Calculated properties

According to DD-r²SCANH, zincblende Si$_{0.5}$Ge$_{0.5}$ (+0.75% uniaxial strain along [110]) has a calculated smallest direct gap of 2.399 eV.
At the DFT (r2SCAN) level, tetragonal Zr$_8$FeNiCo$_2$ [P422] shows a volume of 18 Å³/atom.
At the SCAN level, tetragonal BeZnS$_2$ [P-4m2] (at 1.5 GPa) shows a volume of 16 Å³/atom.
At the hybrid DFT (HSE06) level, M'-YTaO$_4$ [P2/c] shows a volume of 12 Å³/atom. Experiment gives YTaO4 (P2/c) a volume of 12.25 Å³/atom (diffraction).
According to EAM (force field), rhombohedral Pt$_3$Cu$_2$ [R-3m] (at 8 GPa) has a lowest optical phonon at the zone centre (negative if imaginary) of 42.77 cm⁻¹.
According to DFT-PBEsol, rhombohedral Ca$_2$Rh$_3$Co [R-3m] has a transverse speed of sound in a polycrystal of 2.599 km/s and an elastic Debye temperature of 340.2 K.
According to DFT-PBEsol, cubic ordered Hf$_{0.5}$Ti$_{0.5}$Al$_2$ [F-43m] (remark: doubtful) has a phonon-limited resistivity at 300 K of 32 μΩ cm.
According to hybrid DFT (HSE06), orthorhombic CoCu$_5$ [Cmmm] (on the lattice of PdCu5) has a net magnetic moment of 0.3 μB/atom.
At the DFT (r2SCAN) level, rhombohedral LiIrS$_2$ [R-3m] shows a formation energy of -0.8 eV/atom.
At the PET-OMAD-S (machine-learned potential) level, monoclinic Rb$_2$AuCuTe$_2$ [C2/m] shows a bulk modulus of 14 GPa.
At the Stillinger-Weber (force field) level, orthorhombic Cd$_3$ZnTe$_3$S [Pmm2] (+1% uniaxial strain along [001]) shows a volume of 30 Å³/atom.
At the PBE0 level, Mg2CdZnO4 [I-42m] shows a calculated band gap of 3.7 eV.
According to SevenNet-0 (machine-learned potential), Ag2PbS3 [Cmc21] has a shear modulus (Hill average) of 3.25 GPa, a Young's modulus (Hill average) of 9.53 GPa, a Poisson's ratio (Hill average) of 0.468, a longitudinal speed of sound in a polycrystal of 3.101 km/s, a transverse speed of sound in a polycrystal of 0.765 km/s and an elastic Debye temperature of 87.90 K.
According to r²SCAN0, monoclinic CaMnS$_2$O$_8$ [C2/m] has a largest spin moment on one atom of 4.460 μB.
According to hybrid DFT (HSE06), orthorhombic NiAsS [Pmn2$_1$] has a calculated band gap of 0.0 eV.
At the PBEsol+DMFT level, rhombohedral BaNiGa$_2$ [R-3m] (on the lattice of BaIrGa2) shows a calculated band gap of 0.0 eV.
At the DFT (r2SCAN) level, Hg2Zn3S3Se2 [R3m] shows a formation energy of -0.6 eV/atom.
According to hybrid DFT (HSE06), orthorhombic CrIr$_5$ [Cmmm] has a net magnetic moment of 0.2 μB/atom.
According to EAM (force field), tetragonal AuAgAl$_2$ [P4/mmm] has a volume of 17 Å³/atom.
According to rVV10, monoclinic HfSn$_2$S$_4$Se$_2$ [Cm] (-2.4% biaxial strain in the (001) plane) has an energy relative to the unstrained cell of 11.65 meV/atom and a mean in-plane stress, positive in tension of -3.259 GPa.
According to r²SCAN+rVV10, cubic K$_3$NbS$_4$ [I-43m] has a formation energy of -1.5 eV/atom.
At the rVV10 level, PN2F5 [Immm] shows a formation energy of -1.8 eV/atom.
According to DFT-PBEsol, Hg3S2Te [P3m1] has a volume of 28 Å³/atom.
According to DFT-PBEsol, cubic AgCaCoH$_6$ [F-43m] has a bulk modulus of 70 GPa.